Be2BPN4 in Pmn21, temperature: 300
functional: HSE06
lattice thermal conductivity (LTC) along the highest-LTC direction, HSE06-BTE, 300 K: 287.29 W/m·K
direction-averaged LTC in the isotopically pure limit at 300 K (phonon BTE at the HSE06 level): 266.89 W/m·K
4-phonon scattering normalised by total scattering for heat-transporting modes at 300 K (phonon Boltzmann equation, HSE06 hybrid DFT): 1.3 %
Λ at κ_cum/κL = 0.5 (HSE06 phonon BTE, 300 K): 272.5 nm
lattice thermal conductivity along the a axis at 300 K from the Boltzmann transport equation with HSE06: 287.29 W/m·K
HSE06 phonon thermal conductivity in the b direction at 300 K from Boltzmann transport theory: 201.27 W/m·K

Cs6ZnTl6Ge6 in R-3m
functional: HSE06
lattice thermal conductivity (LTC) along the highest-LTC direction, HSE06-BTE, 300 K: 0.20 W/m·K

NbSbO5 in Cmcm
functional: HSE06
lattice thermal conductivity (LTC) along the highest-LTC direction, HSE06-BTE, 300 K: 33.05 W/m·K

half-Heusler HfCoSb in F-43m, temperature: 300
functional: HSE06
lattice thermal conductivity (LTC) along the highest-LTC direction, HSE06-BTE, 300 K: 23.39 W/m·K
direction-averaged LTC in the isotopically pure limit at 300 K (phonon BTE at the HSE06 level): 23.81 W/m·K
4-phonon scattering normalised by total scattering for heat-transporting modes at 300 K (phonon Boltzmann equation, HSE06 hybrid DFT): 3.4 %
Λ at κ_cum/κL = 0.5 (HSE06 phonon BTE, 300 K): 64.9 nm
lattice thermal conductivity along the a axis at 300 K from the Boltzmann transport equation with HSE06: 23.39 W/m·K
HSE06 phonon thermal conductivity in the b direction at 300 K from Boltzmann transport theory: 23.39 W/m·K
measured: thermal conductivity = 11.9 W/(m K) (less the electrons' share)

GaP in P42/mnm
functional: HSE06
lattice thermal conductivity (LTC) along the highest-LTC direction, HSE06-BTE, 300 K: 71.13 W/m·K

monazite-type PrVO4, temperature: 300
functional: HSE06
lattice thermal conductivity (LTC) along the highest-LTC direction, HSE06-BTE, 300 K: 2.28 W/m·K
direction-averaged LTC in the isotopically pure limit at 300 K (phonon BTE at the HSE06 level): 2.10 W/m·K
4-phonon scattering normalised by total scattering for heat-transporting modes at 300 K (phonon Boltzmann equation, HSE06 hybrid DFT): 9.8 %
Λ at κ_cum/κL = 0.5 (HSE06 phonon BTE, 300 K): 9.5 nm
lattice thermal conductivity along the a axis at 300 K from the Boltzmann transport equation with HSE06: 1.86 W/m·K
HSE06 phonon thermal conductivity in the b direction at 300 K from Boltzmann transport theory: 2.17 W/m·K

ordered In0.2Al0.8N in Cmc21, temperature: 300, grain: 20
functional: HSE06
lattice thermal conductivity (LTC) along the highest-LTC direction, HSE06-BTE, 300 K: 79.84 W/m·K
direction-averaged LTC in the isotopically pure limit at 300 K (phonon BTE at the HSE06 level): 67.02 W/m·K
4-phonon scattering normalised by total scattering for heat-transporting modes at 300 K (phonon Boltzmann equation, HSE06 hybrid DFT): 2.0 %
Λ at κ_cum/κL = 0.5 (HSE06 phonon BTE, 300 K): 538.8 nm
lattice thermal conductivity along the a axis at 300 K from the Boltzmann transport equation with HSE06: 50.46 W/m·K
HSE06 phonon thermal conductivity in the b direction at 300 K from Boltzmann transport theory: 70.30 W/m·K

B4AsP3 in I-42m, temperature: 300
functional: HSE06
lattice thermal conductivity (LTC) along the highest-LTC direction, HSE06-BTE, 300 K: 320.28 W/m·K
direction-averaged LTC in the isotopically pure limit at 300 K (phonon BTE at the HSE06 level): 329.27 W/m·K
4-phonon scattering normalised by total scattering for heat-transporting modes at 300 K (phonon Boltzmann equation, HSE06 hybrid DFT): 3.0 %
Λ at κ_cum/κL = 0.5 (HSE06 phonon BTE, 300 K): 862.4 nm
lattice thermal conductivity along the a axis at 300 K from the Boltzmann transport equation with HSE06: 320.28 W/m·K
HSE06 phonon thermal conductivity in the b direction at 300 K from Boltzmann transport theory: 320.28 W/m·K

YScO2Se in P3m1, temperature: 300
functional: HSE06
lattice thermal conductivity (LTC) along the highest-LTC direction, HSE06-BTE, 300 K: 6.66 W/m·K
direction-averaged LTC in the isotopically pure limit at 300 K (phonon BTE at the HSE06 level): 6.62 W/m·K
4-phonon scattering normalised by total scattering for heat-transporting modes at 300 K (phonon Boltzmann equation, HSE06 hybrid DFT): 5.7 %
Λ at κ_cum/κL = 0.5 (HSE06 phonon BTE, 300 K): 23.2 nm
lattice thermal conductivity along the a axis at 300 K from the Boltzmann transport equation with HSE06: 6.43 W/m·K
HSE06 phonon thermal conductivity in the b direction at 300 K from Boltzmann transport theory: 6.43 W/m·K

PtVO4 in C2/m, temperature: 300
functional: HSE06
remark: without scattering by spins
lattice thermal conductivity (LTC) along the highest-LTC direction, HSE06-BTE, 300 K: 63.27 W/m·K
direction-averaged LTC in the isotopically pure limit at 300 K (phonon BTE at the HSE06 level): 34.18 W/m·K
lattice thermal conductivity along the a axis at 300 K from the Boltzmann transport equation with HSE06: 23.65 W/m·K
HSE06 phonon thermal conductivity in the b direction at 300 K from Boltzmann transport theory: 63.27 W/m·K
lattice part of the thermal conductivity parallel to c at 300 K (Boltzmann transport theory, HSE06 hybrid DFT): 15.69 W/m·K

Co3AlO6 in R3, temperature: 300
functional: HSE06
lattice thermal conductivity (LTC) along the highest-LTC direction, HSE06-BTE, 300 K: 74.29 W/m·K
direction-averaged LTC in the isotopically pure limit at 300 K (phonon BTE at the HSE06 level): 67.78 W/m·K
4-phonon scattering normalised by total scattering for heat-transporting modes at 300 K (phonon Boltzmann equation, HSE06 hybrid DFT): 1.2 %
Λ at κ_cum/κL = 0.5 (HSE06 phonon BTE, 300 K): 138.2 nm
lattice thermal conductivity along the a axis at 300 K from the Boltzmann transport equation with HSE06: 64.45 W/m·K
HSE06 phonon thermal conductivity in the b direction at 300 K from Boltzmann transport theory: 64.45 W/m·K

LaYO2(O2) in Cm, temperature: 300
functional: HSE06
lattice thermal conductivity (LTC) along the highest-LTC direction, HSE06-BTE, 300 K: 8.46 W/m·K
direction-averaged LTC in the isotopically pure limit at 300 K (phonon BTE at the HSE06 level): 7.43 W/m·K
4-phonon scattering normalised by total scattering for heat-transporting modes at 300 K (phonon Boltzmann equation, HSE06 hybrid DFT): 5.0 %
Λ at κ_cum/κL = 0.5 (HSE06 phonon BTE, 300 K): 27.2 nm
lattice thermal conductivity along the a axis at 300 K from the Boltzmann transport equation with HSE06: 8.31 W/m·K
HSE06 phonon thermal conductivity in the b direction at 300 K from Boltzmann transport theory: 7.91 W/m·K